| Crystal | Symmetry | System | Functional | Remark | Result | experiment |
|---|---|---|---|---|---|---|
| MoFeCo2P2 | P-62m | uniaxially strained by +3% along [0001], zero transverse strain | GGA-PBE | - | mean distance to the nearest neighbour 2.246 Å; shortest distance from P to its first shell of neighbours 2.178 Å; longest distance from P to its first shell of neighbours 2.619 Å | - |
| ZrTaNb2N4 | P-6m2 | - | r2SCAN meta-GGA | - | lattice constant a 3.008 Å; lattice constant c 11.18 Å; density 9.742 g/cm³; mean distance to the nearest neighbour 2.209 Å; shortest distance from Ta to its first shell of neighbours 2.217 Å; longest distance from Ta to its first shell of neighbours 2.217 Å | - |
| CuAu-ordered Al0.5Ga0.5N | - | biaxially strained by -2% in the (001) plane | GGA-PBEsol | - | energy relative to the unstrained cell 7.620 meV/atom; mean in-plane stress, positive in tension -5.732 GPa | - |
| Ti3Ta3Al2C4 | P-3m1 | - | PET-MAD-S 1.6 (machine-learned potential) | without LO-TO splitting | highest zone-center phonon 680 cm⁻¹ | - |
| In2GaP3 | I-4m2 | - | r2SCAN meta-GGA | - | lowest optical phonon at the zone centre (negative if imaginary) 66.93 cm⁻¹ | - |
| Ca5Co3Ge4O16 | P-1 | - | PBE+U | - | formation energy -2.52 eV per atom | - |
| vanadium disulfide | P-3m1 | biaxially strained by +3.6% in the (0001) plane | rVV10 | without LO-TO splitting | highest zone-center phonon 373 cm⁻¹ | unstrained VS2 (P-3m1): highest zone-centre phonon 390 cm⁻¹ (powder, 5 K, far-infrared absorption in a CsI pellet) |
| ordered Hf0.75Ti0.25O2 | Immm | uniaxial strain ε = +1.5% along [100] | revPBE | - | computed smallest direct gap 2.581 eV | - |
| GeSiCSn | Pmm2 | - | rSCAN | - | density of states within about 0.2 eV of the Fermi level 0.267 states/eV per atom; mean Fermi velocity 8.599 10⁵ m/s | - |
| 1T-HfS2 | P-3m1 | +1% uniaxial strain along [1-100] | MACE-MPA-0+D3(BJ) (machine-learned potential) | - | volume 21.7 Å³ per atom | - |
| Pb3Zn3STe5 | P3m1 | - | r2SCAN meta-GGA | - | volume 34.9 Å³ per atom | - |
| In4AlSb5 | Cm | - | GGA-PBE | doubtful: so small a gap may close between the k-points | computed band gap 0.04 eV | - |
| MnNiAlSn | F-43m | on the lattice of MnNiGaSn | GGA-PBE | - | magnetic moment 0.92 μB per atom | - |
| tungsten diphosphide | Cmc21 | biaxially strained by -2.4% in the (001) plane | GGA-PBE | - | volume 14.4 Å³ per atom | unstrained WP2 (Cmc21): volume 14.64 Å³/atom (diffraction) |
| PbCaHf2O6 | P4/mmm | - | GLLB-SC | - | computed band gap 5.71 eV | - |
| ZrMoN2 | C2/m | biaxially strained by -0.8% in the (001) plane | DFT-LDA | doubtful: the average over energy may be far from the value at the Fermi level itself, and can even change the other way | density of states within about 0.4 eV of the Fermi level 0.395 states/eV per atom | - |